Calculations on Fe6BSi2 [P-62m] (+3% biaxial strain in the (0001) plane) with HSE06 yield a net magnetization of 1.65 μB per atom.

With r²SCAN, we obtain for Zr2NbNi4Si4 [Imm2] a formation energy of -0.83 eV atom⁻¹.

Calculations on Zr4MoN4 [#87] ((001) biaxial strain, ε = -0.75%) with PBEsol yield a D(E) averaged from about 0.2 eV below to about 0.2 eV above EF of 0.219 states/eV per atom, a total energy per atom referenced to zero strain of 2.922 meV atom⁻¹ and an average in-plane stress (σxx + σyy)/2 (tensile > 0) of -4.885 GPa.

With PBEsol, we obtain for La3RhTe2 [#139] a mean atomic volume of 30.7 Å^3/atom.

Calculations on Ti2NbVSi4 [#47] with LDA yield a mean atomic volume of 13.9 Å^3/atom.

Calculations on La2InGaC2O2 [#156] with SevenNet-0+D3(BJ) (machine-learned potential) yield a mean atomic volume of 16.3 Å^3/atom.

Calculations on MgLa2CoAg [#123] with mBEEF yield a formation energy of -0.19 eV atom⁻¹.

Calculations on SmPt2Zn2 [P4/mmm] with r²SCAN yield a bulk modulus B of 111 GPa.

Calculations on Ba2Ru2AsPF2 [#74] (+3% shear, axes [100] and [001]) with PET-OMAD-S (machine-learned potential) yield a total energy per atom referenced to zero strain of 2.162 meV atom⁻¹ and a shearing stress of 1.180 GPa.

With PBEsol, we obtain for ZrPt2Si3 [#139] a D(E) averaged from about 0.4 eV below to about 0.4 eV above EF of 0.339 states/eV per atom.

With LDA, we obtain for Rb2MnCl6 [#225] (parallel (FM) spin order) a mean atomic volume of 23.4 Å^3/atom. In the lab, Rb2MnCl6 (Fm-3m) shows a volume of 26.45 Å³/atom (diffraction).

Calculations on Pt7Ni4 [#2] ((010) biaxial strain, ε = +2%) with PET-OMat-S (machine-learned potential) yield a mean atomic volume of 14.3 Å^3/atom.

With PBEsol, we obtain for NaLiRu2S6 [#5] a calculated direct band gap of 0.381 eV.

With MACE-MPA-0 (machine-learned potential), we obtain for Ca3CePd4 [#123] a G_VRH of 22.27 GPa, a Young's modulus E in the Hill approximation of 59.10 GPa, an elastic stiffness constant C11 of 86.17 GPa, an elastic stiffness constant C12 of 42.03 GPa, an elastic stiffness constant C13 of 42.92 GPa and an elastic stiffness constant C33 of 85.03 GPa.

With MACE-MPA-0 (machine-learned potential), we obtain for WFeCo4Al2 [#166] a formation energy of -0.26 eV atom⁻¹.

With AM05+SOC, we obtain for B2 TiRu a D(E) averaged from about 0.2 eV below to about 0.2 eV above EF of 0.262 states/eV per atom.